Task: estimate the r²SCAN+SOC result for cubic scandium nitride (remark: without LO-TO splitting).
Answer: top zone-centre optical mode 301 cm^-1
As measured, ScN (Fm-3m) has a highest zone-centre phonon of 340.7 cm⁻¹ (film, spectroscopic ellipsometry).

Task: estimate the HSE03 result for Zn$_{3}$S$_{2}$Te (I-4m2).
Answer: calculated band gap 1.86 eV

Task: estimate the DFT (PBE) result for Ta$_{2}$NbSi$_{6}$ (C222) (-1.5% (001) biaxial strain).
Answer: calculated band gap 0.00 eV

Q: What does r2SCAN meta-GGA give for AlIn2N3 (P-3m1)?
A: The arithmetic mean of the Voigt and Reuss shear moduli is 120.6 GPa, the VRH Young's modulus is 303.5 GPa, the elastic stiffness c11 is 380.6 GPa, the elastic stiffness c12 is 144.2 GPa and the elastic stiffness c13 is 95.91 GPa.

Q: What does r2SCAN meta-GGA give for Nb$_{2}$CrSe$_{4}$ (C2/m) (remark: doubtful)?
A: The density of states N(E) averaged over approximately E$_{F}$ ± 0.2 eV is 0.782 states/eV per atom.

Q: What does DFT (PBEsol) give for RuCo$_{2}$PtSi$_{8}$ (Pmmm)?
A: The lowest q = 0 optical phonon frequency ν$_{opt}$ (minus sign if imaginary) is 80.15 cm^-1.

Task: estimate the DFT (PBE) result for Pb2SnTi3O9 (P4/mmm).
Answer: cell volume per atom 12.4 Å3/atom

Task: estimate the DFT (PBE) result for ordered AlAs$_{0.5}$Sb$_{0.5}$ (P-4m2) (fixed Ga$_{2}$AsSb cell).
Answer: bulk modulus B$_{0}$ 55 GPa

Task: estimate the r2SCAN meta-GGA result for TaSi$_{7}$C$_{8}$ (R3m).
Answer: cell volume per atom 10.8 Å3/atom

Q: What does PBE+D3(BJ) give for ordered Ta$_{0.5}$Nb$_{0.5}$WSe$_{4}$ (Pmm2) (-2.4% (010) biaxial strain)?
A: The cell volume per atom is 19.7 Å3/atom.

Task: estimate the DFT (PBEsol) result for IrNi$_{2}$Cu$_{2}$ (R-3m).
Answer: crystal density 12.34 g/cc, ⟨d$_{NN}$⟩ 2.497 angstrom, lattice parameter a 2.588 angstrom, length of lattice vector c 30.38 angstrom and mean Ir-site bond distance (CN = 12) 2.569 angstrom

Q: What does DFT (PBE) give for ordered GeS$_{0.5}$Te$_{0.5}$ (P4/mmm)?
A: The lowest q = 0 optical phonon frequency ν$_{opt}$ (minus sign if imaginary) is -157.5 cm^-1.

Task: estimate the DFT (PBE) result for tetragonal lead titanate (P4mm) (+0.5% (001) biaxial strain) (remark: doubtful: it relaxed to a cell whose proportions differ from the given one's by over 8%).
Answer: electron effective mass m* 1.03 m0

Q: What does MACE-MPA-0 (machine-learned potential) give for YIn2GaO6 (P-6m2)?
A: The formation enthalpy is -2.17 eV atom⁻¹.

Q: What does DFT (PBEsol) give for VSn$_{2}$Se$_{6}$ (P-3m1)?
A: The density of states N(E) averaged over approximately E$_{F}$ ± 0.2 eV is 0.388 states/eV per atom, the spin polarisation in the vicinity of the Fermi level is 67.50 % and the largest atomic spin magnetic moment is 1.389 Bohr magnetons.

Q: What does MACE-MPA-0 (machine-learned potential) give for IrCo (R-3m)?
A: The cell volume per atom is 13.0 Å3/atom.

Q: What does DFT (PBEsol) give for MoRu2Al (Fm-3m)?
A: The density of states N(E) averaged over approximately E$_{F}$ ± 0.2 eV is 0.906 states/eV per atom, the average electron speed at the Fermi level is 2.549 10⁵ m/s, the arithmetic mean of the Voigt and Reuss shear moduli is 96.50 GPa, the VRH Young's modulus is 258.2 GPa, the elastic stiffness c11 is 359.2 GPa and the elastic stiffness c12 is 218.7 GPa.

Q: What does HSE06 hybrid DFT give for SiC$_{3}$ (P-4m2)?
A: The calculated band gap is 2.26 eV.

Task: estimate the PET-OMat-S+D3(BJ) (machine-learned potential) result for InGaSe2 (P63mc).
Answer: bulk modulus B$_{0}$ 30 GPa

Q: What does DFT-LDA give for galena (lead sulfide) (Fm-3m) (initial structure: rock salt)?
A: The formation enthalpy is -0.62 eV atom⁻¹.
Experimentally, it has a formation enthalpy of -99 kJ/mol (298 K).

Task: estimate the DFT (PBEsol) result for TiMoN2 (P63/mmc) (-2% biaxial strain in the (0001) plane).
Answer: out-of-plane strain normal to (0001) 0.865 %

Task: estimate the HSE06@PBE result for ordered Ga$_{0.5}$Al$_{0.5}$N (P3m1) (-0.75% (0001) biaxial strain).
Answer: calculated smallest direct gap 4.028 eV

Task: estimate the GLLB-SC result for Y$_{2}$O$_{3}$ (yttrium oxide) (R-3c) (+1.5% (0001) biaxial strain) (remark: doubtful).
Answer: hole eff. mass (directional harmonic avg.) 3.127 m0

Task: estimate the DFT (PBE) result for Ta$_{2}$Nb$_{2}$WC$_{5}$ (R-3m) (+2% (0001) biaxial strain) (remark: doubtful: the k-mesh, or the interpolation on it, may be too coarse).
Answer: density of states N(E) averaged over approximately E$_{F}$ ± 0.2 eV 0.379 states/eV per atom

Q: What does rSCAN give for Sr$_{2}$RuNbO$_{6}$ (I4/m)?
A: The density of states N(E) averaged over approximately E$_{F}$ ± 0.2 eV is 0.318 states/eV per atom, the spin polarisation in the vicinity of the Fermi level is -99.88 % and the largest atomic spin magnetic moment is 0.819 Bohr magnetons.

Q: What does DFT-LDA give for AgGaSeS (I2$_{1}$2$_{1}$2$_{1}$) (-3% (001) biaxial strain)?
A: The electron effective mass m* is 0.07 m0.

Task: estimate the PET-MAD-S 1.6 (machine-learned potential) result for ordered Ba$_{0.5}$Sr$_{0.5}$ZrS$_{3}$ (P-6m2).
Answer: cell volume per atom 25.1 Å3/atom

Q: What does DFT (PBEsol) give for Ag$_{2}$PbSnTe$_{4}$ (I-4) (+0.8% (001) biaxial strain)?
A: The out-of-plane strain normal to (001) is -1.179 %.

Task: estimate the DFT (PBEsol) result for LaScO3 (I4/mcm).
Answer: electron effective mass m* 0.80 m0

Task: estimate the PET-OMat-S (machine-learned potential) result for Ir$_{5}$Ni (P-6m2).
Answer: cell volume per atom 14.0 Å3/atom

Q: What does DFT (PBE) give for CoNiSn$_{2}$ (Pmm2) (uniaxial [100] strain of +1.2%)?
A: The lattice parameter a is 3.462 angstrom, the lattice parameter b is 3.665 angstrom, the length of lattice vector c is 5.290 angstrom, the crystal density is 8.783 g/cc, the ⟨d$_{NN}$⟩ is 2.553 angstrom and the d$_{min}$(Co–first shell) is 2.555 angstrom.

Task: estimate the PBE+D3(BJ) result for Mg$_{2}$SnS$_{3}$ (Immm).
Answer: calculated smallest direct gap 1.195 eV